## MgNbCu4 (F-43m)
DFT-HSE06 results
lowest optical phonon at the zone centre (negative if imaginary): 87.01 cm⁻¹

## MgCdZn2O4 (Pmm2)
rVV10 results
computed band gap: 0.63 eV

## NbRh (Cmmm)
r2SCAN+D3(BJ) results
volume: 15.5 Å³/atom
expt.: NbRh (P4/mmm): volume = 15.38 Å³/atom (diffraction)

## Ge2Te5 (C2/m), in the Sn2Te5 lattice
DFT-r2SCAN results
mean distance to the nearest neighbour: 2.759 Å
mean distance from the Ge site to its 3 nearest neighbours: 2.775 Å

## Mo2Sn3Pb (Fmm2)
DFT-HSE06 results
volume: 20.9 Å³/atom

## Na3CdF6 (R3)
BEEF-vdW results
remark: doubtful: the average over energy may be far from the value at the Fermi level itself, and can even change the other way
density of states within about 0.2 eV of the Fermi level: 1.161 states/eV per atom

## Br (P21/c)
HSE06+D3(BJ) results
volume: 32.1 Å³/atom
expt.: Br (Cmce): volume = 33.99 Å³/atom (250 K, diffraction)

## TiVC2 (P-6m2)
PET-OMAD-S (machine-learned potential) results
formation energy: -0.49 eV/atom

## Lu2PdAg (P4/mmm)
BEEF-vdW results
lowest optical phonon at the zone centre (negative if imaginary): 71.10 cm⁻¹

## KScS2 (P-3m1)
DFT-HSE06 results
computed band gap: 2.90 eV

## Fe9Ge (C2/m)
DFT-r2SCAN results
lowest optical phonon at the zone centre (negative if imaginary): 129.2 cm⁻¹

## GaAl3As2Bi2 (Cm)
PBEsol+D3(BJ) results
computed band gap: 0.00 eV

## SrPbTi2SnO8 (Cm), on the lattice of SrCaTi2SnO8
DFT-HSE06 results
mean distance to the nearest neighbour: 2.005 Å
mean distance from the Pb site to its 6 nearest neighbours: 2.495 Å

## RbSnInF6 (P1)
GAM results
computed band gap: 3.76 eV

## CrTiSi3C5 (P3m1), under biaxial strain of +1% in the (0001) plane, other dimensions fixed
r2SCANh results
computed band gap: 0.81 eV

## CuAl3As2Se2 (P-4m2)
DFT-r2SCAN results
hole mass (harmonic mean over directions): 0.499 m_e

## BaSbAs (Amm2)
rMS-RPBEl results
formation energy: -0.82 eV/atom

## SrZnGa (P63/mmc)
HSEsol results
remark: doubtful: it relaxed to a cell whose proportions differ from the given one's by over 8%
density of states within about 0.2 eV of the Fermi level: 0.512 states/eV per atom

## Ag2TeO4 (Fddd)
DFT-PBEsol results
remark: doubtful
formation energy: -0.45 eV/atom

## Cs2RbAsF6 (Fm-3m)
DD-RSH-CAM results
computed smallest direct gap: 8.533 eV

## Be2CuInTe4 (I-42m)
DFT (LDA) results
lowest optical phonon at the zone centre (negative if imaginary): 68.35 cm⁻¹

## Rb2ZrCl4Br2 (I4/mmm)
GAM results
remark: doubtful
electron effective mass: 2.13 m_e

## BaZnAuGa2 (Imm2)
DFT-r2SCAN results
resistivity at 300 K: 31.5 μΩ cm

## ZrPd (Cmcm)
DFT-r2SCAN results
bulk modulus: 148 GPa